{"compound": "Pt2NbTaS6Se2", "space_group": "No. 8", "system": "-3% (001) biaxial strain", "method": "r2SCAN+D3(BJ)", "remark": "without LO-TO splitting", "top zone-centre optical mode [cm^-1]": 415}
{"compound": "VPd7", "space_group": "I4/mmm", "system": "+2% uniaxial strain along [110]", "method": "HSE06", "remark": "without LO-TO splitting", "top zone-centre optical mode [cm^-1]": 237}
{"compound": "AlYSc2N4", "space_group": "No. 156", "method": "r2SCAN", "remark": "without LO-TO splitting", "top zone-centre optical mode [cm^-1]": 701}
{"compound": "Ru2DyP2", "space_group": "No. 139", "method": "r2SCAN", "remark": "without LO-TO splitting", "top zone-centre optical mode [cm^-1]": 405}
{"compound": "NaY2AgSe4", "space_group": "P2/m", "system": "-3% uniaxial strain along [010]", "method": "SevenNet-l3i5 (machine-learned potential)", "remark": "without LO-TO splitting", "top zone-centre optical mode [cm^-1]": 215}
{"compound": "Al3Nb2Hf2", "space_group": "No. 191", "method": "PET-OMat-S (machine-learned potential)", "remark": "without LO-TO splitting", "top zone-centre optical mode [cm^-1]": 457}
{"compound": "ZrO2", "space_group": "P42/nmc", "method": "PBEsol", "remark": "doubtful; without LO-TO splitting", "top zone-centre optical mode [cm^-1]": 640, "observed": "highest zone-centre phonon = 648 cm⁻¹ (tetragonal, powder, Raman spectroscopy)"}
{"compound": "InLaSb2Te6", "space_group": "No. 44", "method": "SevenNet-l3i5 (machine-learned potential)", "remark": "without LO-TO splitting", "top zone-centre optical mode [cm^-1]": 136}
{"compound": "CuS", "space_group": "P63mc", "method": "PBEsol", "remark": "without LO-TO splitting", "top zone-centre optical mode [cm^-1]": 333, "observed": "CuS (hexagonal, P63/mmc): highest zone-centre phonon = 474 cm⁻¹ (film, Raman spectroscopy)"}
{"compound": "TaB4", "space_group": "P63/mmc", "method": "SevenNet-l3i5 (machine-learned potential)", "remark": "without LO-TO splitting", "top zone-centre optical mode [cm^-1]": 955}
{"compound": "CuAgMg", "space_group": "No. 129", "method": "PET-MAD-S 1.6 (machine-learned potential)", "remark": "without LO-TO splitting", "top zone-centre optical mode [cm^-1]": 259}
{"compound": "MgSrAsH", "space_group": "No. 156", "method": "PBEsol", "remark": "doubtful: it relaxed to a cell whose proportions differ from the given one's by over 8%; without LO-TO splitting", "top zone-centre optical mode [cm^-1]": 785}
{"compound": "CuGaSTe", "space_group": "I212121", "method": "PET-OMAD-S (machine-learned potential)", "remark": "without LO-TO splitting", "top zone-centre optical mode [cm^-1]": 295}
{"compound": "CdHgZn2Se4", "space_group": "Cm", "system": "+2% uniaxial strain along [100], other dimensions held", "method": "HSE06", "remark": "without LO-TO splitting", "top zone-centre optical mode [cm^-1]": 200}
{"compound": "BaSrAs2", "space_group": "P-6m2", "method": "PET-OMAD-S (machine-learned potential)", "remark": "without LO-TO splitting", "top zone-centre optical mode [cm^-1]": 196}
{"compound": "Au4Lu", "space_group": "No. 139", "method": "PET-OMAD-S (machine-learned potential)", "remark": "without LO-TO splitting", "top zone-centre optical mode [cm^-1]": 180}